Bi2B8O15 (P-1): calculated and measured properties

Volume. Experiment gives 12.05 Å³/atom (293 K, diffraction). Calculations give 12.03 Å³/atom with r2SCAN meta-GGA.